Computed values

[PBEsol] Al3SbAs2O12 in C2, No. 5 (remark: doubtful): harmonic average of the effective mass of holes over crystal directions = 4.155 m_0
[PBE] BaTiO3 in C2221, No. 20, +0.8% biaxial strain in the (001) plane: conduction-band effective mass = 0.71 m_0; vs lab value: BaTiO3 (P4mm): electron mass = 6.5 m_e (n-type)
[PBEsol] BaCaTi2O6 in P4/mmm, +1.5% biaxial strain in the (001) plane, other dimensions held (remark: doubtful): harmonic average of the effective mass of holes over crystal directions = 1.157 m_0
[PBE] BaSnN3 in Imma, on the lattice of BaSnO3: near-Fermi-level density of states (DOS, window half-width ≈ 0.4 eV) = 0.999 states/eV per atom
[PW91] KI, sheet, on the lattice of TlI: CBM depth below vacuum = 1.86 eV
[LDA] CuAu-ordered AgInSe2 in P-4m2, No. 115, +1.5% biaxial strain in the (110) plane (remark: without LO-TO splitting): highest optical phonon frequency at Γ = 209 1/cm; vs lab value: unstrained AgInSe2 (I-42d): highest zone-centre phonon = 219 cm⁻¹ (single crystal, polarised far-infrared reflectivity at room temperature)
[rev-vdW-DF2] ScGe2SbTe5 in P3m1, No. 156, -1% uniaxial strain along [1-100]: volume = 29.0 Å³/atom
[WC] fcc Zr: near-Fermi-level density of states (DOS, window half-width ≈ 0.2 eV) = 1.438 states/eV per atom, average vF = 5.052 10⁵ m/s